Computed values

DFT-r2SCAN predicts that PtAgBi2 (space group P-3m1) has a cell volume per atom of 25 Å³/atom. EAM (force field) predicts that Ti₅AlPb₂ (space group I4/mcm) (remark: doubtful: it relaxed to a cell whose proportions differ from the given one's by over 8%) has a cell volume per atom of 22 Å³/atom. DFT-r2SCAN gives Cd2OSe (space group I-42d) a cell volume per atom of 22 Å³/atom. DFT-PBEsol gives WB4 (space group P63/mmc) a cell volume per atom of 8 Å³/atom. PET-MAD-S 1.6 (machine-learned potential) gives Ba₂MoW₅Se₆ (space group Pm) a cell volume per atom of 23 Å³/atom. DFT-PBEsol predicts that Pb₇Ga₂ (space group P3̄1m) has a cell volume per atom of 28 Å³/atom. DFT-r2SCAN predicts that BaSrGe (space group F-43m) has a cell volume per atom of 41 Å³/atom. DFT-PBEsol predicts that Gd3YCu2O8 (space group Amm2) has a cell volume per atom of 12 Å³/atom. SevenNet-0+D3(BJ) (machine-learned potential) predicts that SrMg₂O₃ (space group Immm) has a cell volume per atom of 12 Å³/atom. DFT-PBEsol predicts that Ti₂MnRh₂AuAl₂ (space group P4̄m2) has a cell volume per atom of 14 Å³/atom. SevenNet-l3i5 (machine-learned potential) gives Zr₄VCN₄ (space group I4mm) a cell volume per atom of 12 Å³/atom. DFT-r2SCAN predicts that Cd2Zn4STe2Se3 (space group Cm) has a cell volume per atom of 26 Å³/atom. DFT-r2SCAN gives AgSi2Bi2As (space group Cc) a cell volume per atom of 28 Å³/atom. DFT-PBEsol predicts that Mg₂Pd₃Sb (space group C2/m) has a cell volume per atom of 16 Å³/atom. rVV10 predicts that V₃S₂ (space group I4/mmm) has a cell volume per atom of 15 Å³/atom. DFT (LDA) gives CaP (space group P6̄2m) a cell volume per atom of 23 Å³/atom. DFT (LDA) gives AgAlO2 (space group I-42d) a cell volume per atom of 12 Å³/atom. In the lab, AgAlO2 (P63/mmc) shows a volume of 11.09 Å³/atom (diffraction). r2SCAN+rVV10 predicts that SrMgSi (space group Pnma) has a cell volume per atom of 25 Å³/atom. MACE-MPA-0 (machine-learned potential) predicts that La₃ZnCd₂Ga₉ (space group F222) has a cell volume per atom of 21 Å³/atom. DFT-PBEsol predicts that Cd2HgSe2Te (space group Imm2) has a cell volume per atom of 30 Å³/atom. DFT-PBEsol gives ZnHg₃Te₄ (space group Pmn2₁) a cell volume per atom of 33 Å³/atom. DFT-PBEsol predicts that Fe3Co4 (space group Fmmm) has a cell volume per atom of 11 Å³/atom. rev-vdW-DF2 predicts that PdSeI₂ (space group P2₁/m) has a cell volume per atom of 28 Å³/atom. PET-OMAD-S (machine-learned potential) gives Ba₄SrZn₅ (space group P4/mmm) a cell volume per atom of 31 Å³/atom.